When F at the O position (2-fold site) in AuAsO<sub>3</sub> in C2/m, monoclinic (1/24 substitution) is calculated with HSE06, the calculated energy gap between occupied and unoccupied states is 0.000 eV.
We ran PBEsol on the (010) face of Zr<sub>2</sub>PtGe in P2<sub>1</sub>/m, monoclinic (slab thickness = 3.9 Å) and found that its work function φ is 4.0 eV.
When the (11-20) face of Ca<sub>2</sub>LaN<sub>2</sub> in R-3m, rhombohedral (slab thickness = 5.5 Å) is calculated with r2SCAN+SOC, the surface energy σ is 1.1 J/m².
When an isolated sheet of SbTeBr in P3m1, trigonal (1-layer-thick film) is calculated with rVV10 (remark: doubtful), the electron affinity (EA) is 5.1 eV.
We ran r2SCAN on SrO<sub>3</sub> in Aea2, orthorhombic and found that its electron effective mass is 1.26 m_e.
When Pt at the Pd position (next to 8 Mg, 1 Ni and 5 Pd) in Mg<sub>5</sub>Pd<sub>4</sub>Ni in P4/mmm, tetragonal (1/16 substitution) is calculated with r2SCAN, the electronic density of states near the Fermi level (within about 0.4 eV) is 0.329 states/eV per atom.
We ran r2SCAN+D3(BJ) on a neutral In-site vacancy (site 2 of 2) in YSc<sub>2</sub>In<sub>3</sub>N<sub>6</sub> in P4/mmm, tetragonal (48-atom supercell, elemental reference states) and found that its formation enthalpy is 5.0 eV.
We ran HSE06+D3(BJ) on Pt<sub>3</sub>S<sub>3</sub>TeSe<sub>2</sub> in Cm, monoclinic and found that its cell volume per atom is 19 Å³/atom.
When a neutral Si-site vacancy (next to 1 Mo, 5 Si and 4 W) in ordered W<sub>0.8</sub>Mo<sub>0.2</sub>Si<sub>2</sub> in Immm, orthorhombic (30-atom supercell, elemental reference states) is calculated with MACE-MPA-0 (machine-learned potential), the formation enthalpy is 2.0 eV.
We ran HSE06 on Zr<sub>5</sub>Ta<sub>3</sub>C<sub>4</sub> in Cm, monoclinic and found that its electronic density of states near the Fermi level (within about 0.4 eV) is 0.442 states/eV per atom and its highest Γ-point phonon frequency of the simulation cell is 683.1 cm⁻¹.
We ran HSE06 on a neutral Y-site vacancy in YGaGe in P3m1, trigonal (24-atom supercell, elemental reference states) (remark: doubtful: it includes the strain energy of another functional's geometry) and found that its formation enthalpy is 3.2 eV.
When ZrTaMo<sub>2</sub>S<sub>8</sub> in P-6m2, hexagonal is calculated with LDA, the electronic density of states near the Fermi level (within about 0.4 eV) is 0.287 states/eV per atom.
We ran SG4 on a neutral Ge-site vacancy (site 6 of 8) in ordered Sn<sub>0.4375</sub>Si<sub>0.0625</sub>Ge<sub>0.5</sub> in P1, triclinic (32-atom supercell, elemental reference states) (remark: doubtful: it includes the strain energy of another functional's geometry) and found that its formation enthalpy is 1.9 eV.
When the (101) surface of AgBiOSe in P4/nmm (3.7 Å film) is calculated with r2SCAN, the IP is 4.6 eV.
We ran r2SCAN on the (001) face of Mn<sub>5</sub>Ga<sub>6</sub> in Immm, orthorhombic (slab thickness = 17.7 Å) and found that its surface energy σ is 1.1 J/m².
We ran HSE06 on scheelite-type BaMoO4 in I41/a and found that its calculated largest spacing between adjacent energy levels near the Fermi level is 5.585 eV and its calculated energy gap between occupied and unoccupied states is 5.585 eV. When it is measured, the band gap is 4.43 eV (Urbach fit of absorption edge).
We ran PBEsol on Mn at the Rh position in Ru<sub>2</sub>RhAl<sub>3</sub> in P4/mmm, tetragonal (1/4 substitution) and found that its substitution energy E<sub>sub</sub> is 1.8 eV.
We ran HSE06 on the (100) face of ordered PdSe<sub>0.5</sub>S<sub>1.5</sub> in P2<sub>1</sub>, monoclinic (slab thickness = 5.8 Å) and found that its surface energy σ is 0.3 J/m².
When P at the O position (site 5 of 5) in H<sub>2</sub>CuSeO<sub>5</sub> in P-1, triclinic (1/20 substitution) is calculated with HSE06 (remark: doubtful), the calculated largest spacing between adjacent energy levels near the Fermi level is 1.303 eV.
We ran HSE06 on monoclinic Cu<sub>2</sub>SiS<sub>3</sub> in Cc, monoclinic and found that its calculated largest spacing between adjacent energy levels near the Fermi level is 2.460 eV and its calculated energy gap between occupied and unoccupied states is 2.460 eV. Experiment gives Cu2SiS3 (Cc) a band gap of 2.56 eV (powder).
When Ba<sub>2</sub>ZnSn in P2<sub>1</sub>/m, monoclinic is calculated with PET-OMat-S (machine-learned potential) (remark: without LO-TO splitting), the maximum zone-center phonon frequency (no LO-TO splitting) is 108 cm⁻¹.
When the (11-20) face of TiIr<sub>2</sub>RhAl<sub>4</sub> in R-3m, rhombohedral (slab thickness = 10.7 Å) is calculated with HISS (remark: not the ground state), the electronic density of states near the Fermi level (within about 0.2 eV) is 0.230 states/eV per atom, the electron spin polarization in an energy window around E<sub>F</sub> is 1.15 % and the maximum atom-resolved spin moment is 1.366 μB.
We ran PBEsol on the (100) surface of ScZrSe in P4/nmm (11.3 Å film) and found that its electronic density of states near the Fermi level (within about 0.2 eV) is 0.855 states/eV per atom.
We ran PET-OMat-S (machine-learned potential) on the (110) face of NaCl-type DyS (slab thickness = 7.8 Å) (remark: not the ground state) and found that its surface energy σ is 0.9 J/m².
We ran r2SCAN+SOC on a neutral Nb-site vacancy in NbCuAl in I4mm, tetragonal (27-atom supercell, elemental reference states) and found that its formation enthalpy is 2.6 eV.
We ran PBEsol on cubic perovskite SrFeO3 in Pm-3m and found that its unit-cell parameter a is 3.787 Å. Experiment gives it a = 3.851 Å (cubic perovskite).
We ran SevenNet-0 (machine-learned potential) on Ta4FeRh in P4/mcc and found that its formation energy per atom is -0.3 eV per atom.
When Ta<sub>3</sub>TiV<sub>6</sub>Cu<sub>2</sub> in R3m, rhombohedral is calculated with PET-OMAD-S (machine-learned potential), the cell volume per atom is 14 Å³/atom.
We ran HSE06 on Co at the Mn position in a sheet of Ca<sub>2</sub>MnI<sub>6</sub> (1/4 substitution) and found that its IP is 7.1 eV.
When Mo at the Al position in 211 MAX phase Nb<sub>2</sub>AlC (1/8 substitution) is calculated with r2SCAN (remark: doubtful), the substitution energy E<sub>sub</sub> is 1.9 eV.
We ran HSE06 on Tl substituting for Cs in CsHIF7 in P-1 (1 in 4) and found that its unit-cell parameter a is 5.562 Å, its unit-cell parameter b is 8.333 Å, its unit-cell edge length c is 8.781 Å, its average distance from the impurity site to the 16 nearest atoms is 3.323 Å and its relative change in volume per atom is -0.754 %.
When MgPb<sub>2</sub>S<sub>3</sub> in P-3m1, trigonal is calculated with r2SCAN+SOC, the calculated minimum direct energy gap is 0.803 eV.